Computed values

PBEsol gives the Cl(N) defect in Hf2Zr2CN (space group Cmmm, no. 65) (1 of 4 replaced) a D(E) averaged from about 0.4 eV below to about 0.4 eV above EF of 0.506 states/eV per atom.
sX-LDA gives the (010) surface of GaAlBAs3 (space group Cm) (5.6 Å film) an electron affinity χ of 5.07 eV.
HSE06 predicts that the Sn(Mg) defect (8-fold site) in Mg5Zn3 (space group P63/mcm, no. 193) (1 of 20 replaced) (remark: doubtful: it includes the strain energy of another functional's geometry) has a substitution energy E_sub of 0.19 eV.
r2SCAN+SOC predicts that the (110) surface plane of Au4Sn2Bi3 (space group C2/m, no. 12) (thickness t = 7.9 Å) (remark: doubtful: it includes the strain energy of another functional's geometry) has a surface formation energy of 0.46 J m-2.
HSE06 predicts that the Fe(Co) defect in Co2In3 (space group P-3m1, no. 164) (1 of 12 replaced) (remark: doubtful: it includes the strain energy of another functional's geometry) has a substitution energy E_sub of -1.34 eV.
rev-vdW-DF2 gives the (11-20) surface of Sr2AuN (space group R-3m) (3.8 Å film) a surface formation energy of 0.61 J m-2.
PBEsol gives the (110) surface of Ga2GeS (space group I-42d) (4.0 Å film) an electron affinity χ of 3.79 eV.
HSE06 gives the (11-20) surface plane of Cr2GaC (chromium gallium carbide) (space group R-3m, no. 166) (thickness t = 4.3 Å) (remark: doubtful) a workfunction of 4.30 eV.
TASK gives the Si(Ge) defect in Be2SnGeP4 (space group I-4, no. 82) (1 of 4 replaced) a theoretical widest band gap in the vicinity of the Fermi level of 1.399 eV and a theoretical energy gap between occupied and unoccupied states of 1.399 eV.
HISS gives the (11-20) surface plane of HfTa2NbC4 (space group R3m, no. 160) (thickness t = 6.3 Å) a D(E) averaged from about 0.2 eV below to about 0.2 eV above EF of 0.295 states/eV per atom.
r2SCAN predicts that the (11-20) surface plane of FrRuF6 (space group R-3m, no. 166) (thickness t = 8.1 Å) has a surface formation energy of 0.09 J m-2.
r2SCAN predicts that the (110) surface plane of WIr (space group P4/mmm, no. 123) (thickness t = 9.7 Å) has a surface formation energy of 3.71 J m-2.
vdW-DF gives the Re(Ni) defect in CsCl-type nickel monoaluminide (1 of 16 replaced) (remark: doubtful: it includes the strain energy of another functional's geometry) a substitution energy E_sub of 1.12 eV.
LDA gives the Pt(Ni) defect (next to 12 Ni) in Ni7Sn (space group Fm-3m, no. 225) (1 of 28 replaced) (remark: doubtful) a net magnetic moment of the simulation cell (spin only) of 7.41 μB.
LDA gives the (10-11) surface plane of δ-Y4Zr3O12 (thickness t = 9.6 Å) an electron affinity χ of 2.16 eV.
Experimentally, NaNpCO5 (Pmn21) has a = 4.856, b = 4.368, c = 10.68 Å (diffraction, on the paper's own axes). PBEsol predicts that NaNpCO5 (space group Pmn21) has a length of lattice vector a of 4.865 Å, a b of 4.333 Å, a cell length c of 10.90 Å, a calculated density of 5.087 g cm⁻³, an average distance from each atom to its closest neighbor of 1.624 Å and a shortest nearest-neighbor distance of 1.276 Å.